Computed values

LDA run on trigonal C2 Mo1 Si1 in #156, P replacing C (next to 4 Mo), 1-in-16 replacement finished: cell parameter a = 3.071 Å, lattice constant c = 11.20 Å, ⟨d⟩ from the doped site to its 4 NNs = 2.295 Å, per-atom volume change ΔV/V0 = 1.908 %
PBEsol run on hexagonal sodium antimonide in #194, Pb replacing Na (9-fold site), 1-in-18 replacement finished: cell parameter a = 5.324 Å, lattice constant c = 9.463 Å, ⟨d⟩ from the doped site to its 9 NNs = 3.367 Å, per-atom volume change ΔV/V0 = 0.796 %
PBEsol run on orthorhombic Cl3 Cs1 Li2 in #63, Zn replacing Li, 1-in-8 replacement finished: cell parameter a = 9.646 Å, b-axis lattice constant = 11.69 Å, lattice constant c = 5.832 Å, ⟨d⟩ from the doped site to its 4 NNs = 2.563 Å, per-atom volume change ΔV/V0 = 4.599 %
r2SCAN run on orthorhombic Ir1 Pt1 Si2 in #31 finished: cell parameter a = 3.546 Å, b-axis lattice constant = 5.446 Å, lattice constant c = 6.048 Å
PBEsol run on cubic Ag1 La1 in #221 finished: cell parameter a = 3.751 Å, crystal density = 7.763 g cm⁻³, ⟨dNN⟩ = 3.249 Å, average distance from La to its 8 nearest neighbors = 3.249 Å [measured: a = 3.79 Å (CsCl type)]
LDA run on B3 aluminium phosphide finished: cell parameter a = 5.432 Å, crystal density = 2.401 g cm⁻³, ⟨dNN⟩ = 2.352 Å, average distance from Al to its 4 nearest neighbors = 2.352 Å [measured: a = 5.46 Å (300 K), density 2.4 g/cm³ (cubic, 300 K)]
PBE+D3(BJ) run on monoclinic Mo2 Nb1 Re1 S8 in #6 finished: cell parameter a = 7.010 Å, b-axis lattice constant = 3.169 Å, lattice constant c = 9.471 Å, crystal density = 5.800 g cm⁻³, ⟨dNN⟩ = 2.397 Å, β (conventional cell) = 98.08 deg
PBEsol run on alpha-cesium antimony chloride in #150 finished: cell parameter a = 7.542 Å, lattice constant c = 9.235 Å [measured: a = 7.633, c = 9.345 Å (diffraction)]
r2SCAN run on cubic potassium iodide in #225, Ag replacing K, 1-in-16 replacement finished: cell parameter a = 7.060 Å, ⟨d⟩ from the doped site to its 6 NNs = 3.388 Å, per-atom volume change ΔV/V0 = -1.459 %
PBEsol run on AuCd in R-3m finished: cell parameter a = 3.013 Å, lattice constant c = 13.96 Å, crystal density = 14.03 g cm⁻³, ⟨dNN⟩ = 2.906 Å, average distance from Cd to its 12 nearest neighbors = 2.960 Å [measured: AuCd (trigonal, P31m): density 14.02 g/cm³ (298 K, X-ray density, X-ray diffraction)]
PBEsol run on Au2P3 in C2/m, Te substituting for P (4-fold site), 16.7% Te finished: cell parameter a = 5.920 Å, b-axis lattice constant = 15.13 Å, lattice constant c = 4.940 Å, ⟨d⟩ from the doped site to its 4 NNs = 2.755 Å, per-atom volume change ΔV/V0 = 9.244 %
r2SCAN run on zinc-blende germanium carbide, N replacing C, 1-in-16 replacement finished: cell parameter a = 4.566 Å, ⟨d⟩ from the doped site to its 4 NNs = 2.013 Å, per-atom volume change ΔV/V0 = -0.300 %
PBE run on CuInTe2 in I-42d, Zn substituting for In, 1 in 8 finished: cell parameter a = 6.247 Å, lattice constant c = 12.61 Å, ⟨d⟩ from the doped site to its 4 NNs = 2.700 Å, per-atom volume change ΔV/V0 = -1.771 %
PBEsol run on hexagonal Br2 I1 Tl3 in #187 finished: cell parameter a = 4.541 Å, lattice constant c = 12.37 Å
PBEsol run on Hf1 Ru1, (110)-oriented film, ca. 9 Å thick finished: cell parameter a = 3.203 Å, b-axis lattice constant = 4.529 Å, ⟨dNN⟩ = 2.712 Å, vertical distance between the top and bottom atoms = 6.826 Å
PBEsol run on In2GaAs3 in Imm2 finished: cell parameter a = 4.196 Å, b-axis lattice constant = 12.62 Å, lattice constant c = 5.963 Å, crystal density = 5.515 g cm⁻³, ⟨dNN⟩ = 2.521 Å, average distance from In to its 4 nearest neighbors = 2.625 Å
PBEsol run on tetragonal Ba2 Cu1 Hg1 S4 in #123 finished: cell parameter a = 4.528 Å, lattice constant c = 10.90 Å
r2SCAN run on ThB6 in Pm-3m, La substituting for Th, 1 in 4 finished: cell parameter a = 4.118 Å, ⟨d⟩ from the doped site to its 24 NNs = 3.029 Å, per-atom volume change ΔV/V0 = 0.712 %
PBEsol run on InGaPSb in P3m1 finished: cell parameter a = 4.194 Å, lattice constant c = 7.061 Å, crystal density = 5.207 g cm⁻³, ⟨dNN⟩ = 2.548 Å, min. internuclear distance = 2.501 Å
PBE run on delta-hafnium mononitride finished: cell parameter a = 4.543 Å, crystal density = 13.63 g cm⁻³, ⟨dNN⟩ = 2.272 Å, min. internuclear distance = 2.272 Å [measured: a = 4.54 Å (rock-salt), density 13.84 g/cm³ (fcc, theoretical density)]
PBE run on monoclinic S1 Sb2 Te2 in #12 finished: cell parameter a = 21.46 Å, b-axis lattice constant = 4.199 Å, lattice constant c = 7.226 Å, crystal density = 5.435 g cm⁻³, ⟨dNN⟩ = 2.838 Å, β (conventional cell) = 95.17 deg
PBE run on trigonal silicon carbide in #156, N replacing C (site 5 of 5), 1-in-20 replacement finished: cell parameter a = 3.092 Å, lattice constant c = 12.62 Å, ⟨d⟩ from the doped site to its 4 NNs = 1.930 Å, per-atom volume change ΔV/V0 = -0.459 %
r2SCAN run on A15 triniobium aluminide in #223, Mg replacing Al, Mg doping level: 12.5% finished: cell parameter a = 5.191 Å, ⟨d⟩ from the doped site to its 12 NNs = 2.957 Å, per-atom volume change ΔV/V0 = 0.619 %
PBE+D3(BJ) run on trigonal Br6 Ir1 Ru1 in #162 finished: cell parameter a = 6.471 Å, lattice constant c = 5.857 Å
PBEsol run on hexagonal C1 Si3 Ti5 in #193 finished: cell parameter a = 7.414 Å, lattice constant c = 5.108 Å
PBEsol run on rhombohedral zinc germanium nitride in #160, Sb replacing Ge, 1-in-7 replacement finished: cell parameter a = 3.235 Å, lattice constant c = 15.73 Å, ⟨d⟩ from the doped site to its 4 NNs = 2.141 Å, per-atom volume change ΔV/V0 = 3.077 %
PBEsol run on orthorhombic As1 Au1 Ca2 in #71, Na replacing Ca, (110) biaxial strain ε∥ = -3% (ordered-cell indexing), 6.25% Na finished: cell parameter a = 4.904 Å, b-axis lattice constant = 5.129 Å, lattice constant c = 6.936 Å, ⟨d⟩ from the doped site to its 14 NNs = 3.243 Å, per-atom volume change ΔV/V0 = -0.464 %
r2SCAN run on trigonal C1 Hf5 N5 Ta1 in #156 finished: cell parameter a = 3.209 Å, lattice constant c = 15.57 Å
PBE run on cubic La4 S1 Se3 in #221, I replacing S, 1-in-4 replacement finished: cell parameter a = 6.092 Å, ⟨d⟩ from the doped site to its 6 NNs = 3.273 Å, per-atom volume change ΔV/V0 = 1.836 %
PBE run on quartz (silicon dioxide) in #154, N replacing O, 1-in-18 replacement finished: cell parameter a = 5.031 Å, lattice constant c = 5.527 Å, ⟨d⟩ from the doped site to its 2 NNs = 1.711 Å, per-atom volume change ΔV/V0 = 0.669 %
PBEsol run on tetragonal C1 Si3 in #115 finished: cell parameter a = 3.413 Å, lattice constant c = 4.997 Å
PBE+D3(BJ) run on 1T-SnSSe finished: cell parameter a = 3.754 Å, lattice constant c = 5.907 Å, crystal density = 5.291 g cm⁻³, ⟨dNN⟩ = 2.643 Å, mean spacing of neighbouring layers = 5.907 Å